DFT results

compound; symmetry; system; method; remark; result; experimental value
ScB4N5; I-4, no. 82; -; r²SCAN; -; m_h* (harmonic average over directions) 1.578 m_0; -
La6Al2NO; Fm-3m; -3% biaxial strain in the (110) plane, other dimensions held; r²SCAN; -; "mean nearest-neighbor separation 2.665 Å; shortest bond length from O to its first coordination sphere 2.468 Å; longest O–X distance (X = first-shell neighbor) 2.511 Å"; -
RbNa2Li3P2; R-3m; -; PBEsol+D3(BJ); -; CBM effective mass 0.18 m_0; -
Cr8Ta; I4/mmm, no. 139; +3.38% [100]/[001] shear strain; GGA-PBEsol; -; "near-Fermi-level density of states (DOS, window half-width ≈ 0.2 eV) 0.622 states/eV per atom; strain energy 3.855 meV/atom; tangential stress 3.134 GPa"; -
alpha-P3N5; C2/c, no. 15; -; PET-MAD-S 1.6 (machine-learned potential); -; V/N 12 Å^3/atom; P3N5 (Imm2): volume 9.25 Å³/atom (diffraction)
C10H8N2S2; P21/c, no. 14; -; r2SCAN+rVV10; -; computed band gap 2.9 eV; -
Ca4Au3Sb; I4/mmm; -; r²SCAN; -; V/N 25 Å^3/atom; -
Mn2YbLiP2; P-3m1, no. 164; -; LDA; "not the ground state; doubtful: differences from other cells or methods may come from unequal k-meshes, smearings or other settings"; near-Fermi-level density of states (DOS, window half-width ≈ 0.2 eV) 0.697 states/eV per atom; -
SrPb4Te5; R-3m, no. 166; biaxially strained by +0.8% in the (0001) plane; r²SCAN; -; CBM effective mass 0.20 m_0; -
Sn6H14O5; C2; at 3 GPa; HISS; -; computed band gap 2.5 eV; -
AuSbAs; P213; -; PET-OMAD-S (machine-learned potential); without LO-TO splitting; highest-frequency Γ mode without LO–TO splitting 194 cm^-1; -
Sn4Mn4YCe2; Immm, no. 71; -; GGA-PBEsol; -; ΔE_f -0.2 eV atom⁻¹; -
ordered In0.75Ga0.25P0.25As0.75; Cm, no. 8; biaxially strained by -2% in the (001) plane; HSE06; -; computed band gap 0.7 eV; -
AgMn4C2As; P-6m2, no. 187; -; GGA-PBEsol; without LO-TO splitting; highest-frequency Γ mode without LO–TO splitting 640 cm^-1; -
C2I4O2Pt2; C2/c, no. 15; biaxially strained by -1.5% in the (001) plane; HSE06+D3(BJ); -; CBM effective mass 1.69 m_0; -
RaAs2O6; P-31m, no. 162; uniaxial strain ∥ [1-100]: +0.8%; HSE06; doubtful; m_h* (harmonic average over directions) 1.835 m_0; -
Ti2Ag; I4/mmm; -; mBEEF; -; "near-Fermi-level density of states (DOS, window half-width ≈ 0.2 eV) 0.530 states/eV per atom; avg. Fermi velocity v_F 3.895 10⁵ m/s"; -
Mg2CdY3Cu3; Amm2; -0.75% biaxial strain in the (001) plane; PET-OMAD-S (machine-learned potential); -; V/N 20 Å^3/atom; -
AgAlBa2O4; P4/mmm, no. 123; -; SevenNet-0 (machine-learned potential); without LO-TO splitting; highest-frequency Γ mode without LO–TO splitting 549 cm^-1; -
Pd3Cu7; C2/m; -1.2% uniaxial strain along [001]; r²SCAN; -; "longest Cu–X distance (X = first-shell neighbor) 2.674 Å; mean ε_trans 0.388 %"; -
Ni3Al3Co4; P3m1, no. 156; -; PET-OMat-S (machine-learned potential); -; V/N 12 Å^3/atom; -
In5GaP5As; Pmm2; -; LDA; doubtful: it includes the strain energy of another functional's geometry; ΔE_f -0.2 eV atom⁻¹; -
Zr3Se; Cmcm, no. 63; +4.5% [010] uniaxial strain, lateral dimensions fixed; GGA-PBEsol; -; "near-Fermi-level density of states (DOS, window half-width ≈ 0.2 eV) 0.770 states/eV per atom; strain energy 22.51 meV/atom; uniaxial stress (tension positive) 7.325 GPa"; -
ordered PbS0.75Te0.25; C2/m, no. 12; uniaxial strain ∥ [100]: +0.75%; HSE06; -; V/N 28 Å^3/atom; -
La2SiO5; C2/c, no. 15; biaxially strained by -3% in the (001) plane; GGA-PBEsol; -; CBM effective mass 0.73 m_0; -
Al3RuNi; I4mm, no. 107; -; HSE06; doubtful: it includes the strain energy of another functional's geometry; configurational energy (Cmmm ordering taken as zero) -64.99 meV/atom; -
BaFCl; P4/nmm; -; WC; -; V/N 22 Å^3/atom; volume 23.56 Å³/atom (diffraction)
Pd5MnAs; P4/mmm, no. 123; ferromagnetic alignment; GGA-PBEsol; -; "near-Fermi-level density of states (DOS, window half-width ≈ 0.4 eV) 0.339 states/eV per atom; spin polarization near E_F 37.48 %; highest spin moment of any atom 3.920 Bohr magnetons"; -
Pd6MnZr; P4/mmm, no. 123; in the unit cell of TaMnPd6; GGA-PBEsol; -; bulk modulus K 210 GPa; -
Fe2Co; P-3m1; +1.2% biaxial strain in the (0001) plane; GGA-PBEsol; -; "m_L (most magnetic element) 0.054 Bohr magnetons; strain energy 4.015 meV/atom; ⟨σ_∥⟩ (tension positive) 5.109 GPa"; -
H-type La2Si2O7; P-1, no. 2; uniaxial strain ∥ [010]: -1.5%; PET-MAD-S 1.6 (machine-learned potential); -; V/N 13 Å^3/atom; unstrained La2Si2O7 (P-1): volume 13.17 Å³/atom (diffraction)
AlPtCuRu; F-43m, no. 216; -; LDA; doubtful; net magnetization 0.0 μB per atom; -